Simulation summary

At the r2SCAN+rVV10 level, RbKAgBi intermetallic (space group Ama2, no. 40) shows a calculated VBM–CBM gap of 1.16 eV.

At the HSE06 level, Sn7GeO16 (space group Immm) shows a calculated VBM–CBM gap of 2.84 eV.

According to HSE06, Cs4SiBr3 (space group I-43m, no. 217) has a calculated VBM–CBM gap of 2.16 eV.

According to DD-RSH-CAM with spin-orbit coupling, YAlO3 (yttrium aluminum oxide) (space group Pnma, no. 62) has a calculated VBM–CBM gap of 8.83 eV.

According to r2SCAN, InMo3F12 (space group R-3) has a calculated VBM–CBM gap of 2.50 eV.

According to r2SCAN, Ir6Ge (space group C2/m) has a calculated VBM–CBM gap of 0.00 eV.

According to r2SCAN+rVV10, MoMnSb2 (molybdenum manganese antimonide) (space group Pnnm, no. 58) has a calculated VBM–CBM gap of 0.00 eV.

According to r2SCAN, BeAl2GeN4 (space group Pc) has a calculated VBM–CBM gap of 4.46 eV.

At the r2SCAN level, NiMnO3 (space group P-1) shows a calculated VBM–CBM gap of 0.78 eV. When NiMnO3 (rhombohedral, R-3) is measured, the band gap is 2.2 eV (nanostructure, UV-visible absorption).

At the PBEsol level, Ti2GeO2 (space group C2/m, no. 12) shows a calculated VBM–CBM gap of 0.00 eV.

At the r2SCAN+rVV10 level, Cu2MgGeSe4 (space group Pmn21, no. 31) shows a calculated VBM–CBM gap of 0.60 eV.

According to r2SCAN, La5Al12 (space group Pmmm) has a calculated VBM–CBM gap of 0.00 eV.

At the r2SCAN level, MnN2 (manganese nitride) (space group Pa-3, no. 205) (nonmagnetic calculation) shows a calculated VBM–CBM gap of 0.00 eV.

At the r2SCAN+rVV10 level, ZrAsF (space group C2, no. 5) shows a calculated VBM–CBM gap of 0.00 eV.

At the r2SCAN+rVV10 level, LaLuTe3 (lanthanum lutetium telluride) (space group Pnma, no. 62) shows a calculated VBM–CBM gap of 0.91 eV.

At the HSE06 level, Be2CON2 (space group Pmn21) shows a calculated VBM–CBM gap of 1.57 eV.